Simulation summary

At the SevenNet-l3i5 (machine-learned potential) level, Sc₂Zn₃O₆ (space group R3m) shows a bulk modulus of 141 GPa.

According to PBE, Zr2NCl (space group P-6m2) (+2.4% biaxial strain in the (0001) plane) has a strain normal to the (0001) plane of -0.995 %.

According to PBEsol, SnSrO₃ (space group P4/mbm) has a formation energy of -2.32 eV/atom.

At the MACE-MPA-0 (machine-learned potential) level, SnSiO₄ (space group P2) (+3% axial strain in the [100] direction) shows an energy relative to the unstrained cell of 2.761 meV/atom and a uniaxial stress, positive in tension of 1.994 GPa.

At the PBE+D3(BJ) level, simple cubic Sn shows a volume of 28.2 Å³/atom. When Sn (I41/amd) is measured, the volume is 27.05 Å³/atom (diffraction).

According to HSE03, wurtzite ZnS (space group P6₃mc) has a computed smallest direct gap of 3.323 eV. As measured, it has a band gap of 3.91 eV (2H, 2 K, gap at Gamma).

At the PBEsol level, Al₂AgNaS₄ (space group C2/m) (1 GPa) shows a mean electron effective mass of 0.45 m_e.

At the PBE level, half-Heusler HfPtGe (space group F-43m) (remark: doubtful) shows a mean electronic relative permittivity of 17.66 and a long-wavelength refractive index (mean over directions) of 4.203.

According to CHGNet 0.3.0 (machine-learned potential), ZnCdTe₂ (space group P3m1) (+1.5% biaxial strain parallel to (0001)) has a lowest optical phonon at the zone centre (negative if imaginary) of 18.37 cm⁻¹.

According to PET-OMAD-S (machine-learned potential), Al₁₀MoW (space group P312) has a lowest optical phonon at the zone centre (negative if imaginary) of 127.1 cm⁻¹.

At the PBEsol level, zinc blende SiGe (space group F-43m) (remark: without LO-TO splitting) shows a highest zone-center phonon frequency of 406 cm-1. When Si0.5Ge0.5 (diamond-type random alloy, Fd-3m) is measured, the highest zone-centre phonon is 490 cm⁻¹ (film, 300 K, Raman scattering).

According to EAM (force field), B2 MoTa (remark: without LO-TO splitting) has a highest zone-center phonon frequency of 174 cm-1.

At the PBEsol level, Li₃PO₄ (space group Pmn2₁) (cell parameters taken from Li₃VO₄) (remark: without LO-TO splitting) shows a highest zone-center phonon frequency of 999 cm-1. Experimentally, unstrained Li3PO4 (Pmn21) has a highest zone-centre phonon of 1093 cm⁻¹ (powder, infrared absorption).

At the LDA level, MgTi2O4 (space group Fd-3m) (at 10 GPa) shows a volume of 10.0 Å³/atom.

According to PBEsol, TaWS₄ (space group P-6m2) has a density of states within about 0.2 eV of the Fermi level of 0.387 states/eV per atom.

At the RPBE level, HfSi₃O₈ (space group Cmmm) shows a volume of 9.4 Å³/atom.

At the optB86b-vdW level, zinc blende LiCl shows a volume of 20.4 Å³/atom. In experiments on LiCl (Fm-3m), the volume is 17.00 Å³/atom (diffraction).

At the PBEsol+D3(BJ) level, an atomically thin sheet of Sn₃CaO₄ (+2% in-plane biaxial strain) (remark: doubtful) shows an electron affinity of 2.50 eV.

According to MACE-MPA-0 (machine-learned potential), GeGa₂Te₄ (space group I-4m2) has a volume of 28.1 Å³/atom.

According to r2SCAN, NbTa₂MnO₈ (space group Imm2) (remark: not the ground state; doubtful: it includes the strain energy of another functional's geometry) has a formation energy of -2.82 eV/atom.

According to revTPSS, Zr₂HfSr₃O₉ (space group P4/mmm) (+1% axial strain in the [001] direction) has a volume of 14.3 Å³/atom.

At the PBE+D3(BJ) level, RbO₄Cl (space group F-43m) shows a computed band gap of 5.28 eV.

According to Stillinger-Weber (force field), Zn₂SSe (space group P3m1) has a volume of 21.4 Å³/atom.

At the PBE level, ZnMgSiGeO₆ (space group R3) (+0.5% axial strain in the [0001] direction) shows a mean electron effective mass of 0.32 m_e.